Calculated properties

Q: What does r2SCAN+U+rVV10 give for alpha-SnO (P4/nmm)?
A: The density is 6.52 g/cm³ and the states at Fermi level is 0.019 per eV per atom.
Experiment gives it a density of 6.45 g/cm³ (tetragonal, 298 K).

Q: What does r²SCAN give for MgSc2GaZrN5 (P3m1)?
A: The bulk modulus is 192 GPa.

Task: estimate the r2SCAN+rVV10 result for Be₃Bi₂P₄ (P2₁/m).
Answer: magnetic moment 0.00 μB per atom

Q: What does r²SCAN give for BaCaPd₂O₅ (Cmc2₁)?
A: The formation energy is -1.77 eV per atom.

Q: What does RPBE give for Sc₂Ir₅AlB₂ (P4/mbm) (compare: mixture)?
A: The band gap in RPBE is 0.00 eV.

Q: What does r²SCAN give for MnCoIrSi (F4̄3m)?
A: The largest atomic moment is 3.33 μB, the magnetisation is 1.28 T, the size of the spin polarisation at Fermi level is 14 % and the lead of parallel spins over the best other order is 104.1 meV per magnetic atom.

Q: What does r²SCAN give for Ca₂Pt₂O₅ (P2₁/m)?
A: The calculated least direct gap is 1.90 eV.

Q: What does r2SCAN+U give for CuMgFeO3 (P2/m)?
A: The magnetic moment is 0.00 μB per atom.

Task: estimate the GLLB-SC result for barium tantalum oxynitride (BaTaO₂N) (Pmc2₁).
Answer: calculated excess of the least direct gap over the band gap in GLLB-SC 0.00 eV

Task: estimate the r2SCAN+rVV10 result for CrSn₃P₄ (R3̄m).
Answer: density 5.62 g/cm³, energy above competing phases 134 meV/atom, cohesive energy 3.62 eV/atom and states at Fermi level 0.33 per eV per atom

Q: What does r2SCAN+rVV10 give for the Hg₂TeI₂ (110) surface (I4̄2d)?
A: The surface energy is 0.12 J/m².

Q: What does r²SCAN give for nickel aluminate (NiAl₂O₄) (I4̄2d)?
A: The density is 4.53 g/cm³, the energy above competing phases is -10 meV/atom and the cohesive energy is 6.02 eV/atom.
Measurements on NiAl2O4 (Fd-3m) find a density of 4.45 g/cm³ (293 K).

Task: estimate the r2SCAN+DMFT at 600 K with a fixed double counting, paramagnetic result for Mn₂FeAl₈ (Cmcm) (double counting: fixed, bands: r2scan, kelvin: 600).
Answer: paramagnet's gap by DMFT 0.0 eV, mass enhancement by DMFT 1.46, electronic heat capacity coefficient γ by DMFT, per formula unit 27.7 mJ/(mol K²), lasting local moment by DMFT 0.54 μB and largest instantaneous local moment along one axis by DMFT 1.95 μB

Q: What does r2SCAN+U give for MnO (F-43m)?
A: The formation energy is -1.97 eV per atom.
In experiments on MnO (Fm-3m), the formation enthalpy is -385.2 kJ/mol, or -1.996 eV/atom (powder, tabulated thermochemical value).

Task: estimate the r²SCAN result for Ti₄C (Cmmm) (remark: the magnetic order is undecided).
Answer: largest atomic moment 0.19 μB, magnetisation 0.15 T, size of the spin polarisation at Fermi level 14 % and lead of parallel spins over the best other order 2 meV per magnetic atom

Q: What does r2SCAN+rVV10 give for aluminum antimonate (AlSbO₄) (P4̄2₁m)?
A: The volume is 10.2 Å³ per atom.

Task: estimate the r²SCAN result for Hf₃TiN₅ (Cmcm).
Answer: density 10.64 g/cm³, energy above competing phases 28 meV/atom, cohesive energy 7.16 eV/atom and states at Fermi level 0.25 per eV per atom

Task: estimate the r2SCAN+rVV10 result for PtOF₂ (P2₁/c).
Answer: density 9.01 g/cm³, energy above competing phases 22 meV/atom and cohesive energy 3.83 eV/atom

Q: What does r2SCAN+rVV10 give for Ru₂O₅ (C2/c)?
A: The largest atomic moment is 0.95 μB, the magnetisation is 0.00 T, the size of the spin polarisation at Fermi level is 0.00 % and the lead of parallel spins over the best other order is -100.7 meV per magnetic atom.

Task: estimate the a learned potential, Reuss's bound at 300 K, on a structure that the potential relaxed and DFT didn't result for MnAl₂O₅ (Cmcm).
Answer: Reuss bulk modulus at 300 K by a learned potential 201.5 GPa

Q: What does r2SCAN+rVV10 give for In₂GeTe (P4̄m2) (no spin)?
A: The volume is 32.2 Å³ per atom.

Q: What does r²SCAN give for Mn₉RuSn₂ (P3̄m1)?
A: The calculated band gap is 0.00 eV.

Task: estimate the r²SCAN result for LiMnMoO₄F (Cc).
Answer: bulk modulus 63 GPa

Q: What does r²SCAN give for Na₅LiB₆O₁₂ (C2)?
A: The formation energy is -2.38 eV per atom.

Task: estimate the r²SCAN result for SrSc2SiO6 (P-1).
Answer: formation energy -3.52 eV per atom

Task: estimate the r2SCAN+rVV10 result for Tl₂MgSnTe₄ (P4/nbm).
Answer: formation energy -0.50 eV per atom

Q: What does HSE give for NaFeO2 (P41212)?
A: The largest atomic moment is 3.74 μB, the magnetisation is 0.00 T and the lead of parallel spins over the best other order is -289 meV per magnetic atom.
In experiments on NaFeO2 (R-3m), the saturation moment per atom is 1.25 μB (in a saturating field, pulsed-field magnetization to 25 T). In experiments on NaFeO2 (β, Pna21), the ordered moment is 4.2 μB (for Fe, 290 K).

Task: estimate the PET-MAD, harmonic, on a structure that the potential relaxed and DFT didn't result for Ga₂N (C222₁).
Answer: lowest optical phonon at Γ (negative if imaginary) by a learned potential 17 cm⁻¹, highest phonon at Γ without the LO shift by a learned potential 714 cm⁻¹, lowest phonon among the waves that double the cell (negative if imaginary) by a learned potential 8 cm⁻¹, most imaginary phonon (negative, or 0 if there is none) by a learned potential 0 cm⁻¹, top of the phonon spectrum by a learned potential 722 cm⁻¹ and mean phonon frequency by a learned potential 323 cm⁻¹

Q: What does B3LYP give for Ta3N3SeS2 (Pmmn)?
A: The formation energy is -1.12 eV per atom.

Task: estimate the HSE result for NaCaSb (F-43m).
Answer: calculated band gap 2.20 eV

Task: estimate the r²SCAN result for Ca₃RuInP₄ (Cmc2₁).
Answer: formation energy -1.00 eV per atom

Task: estimate the r²SCAN result for Zn₃WO₅ (P1).
Answer: volume 11.8 Å³ per atom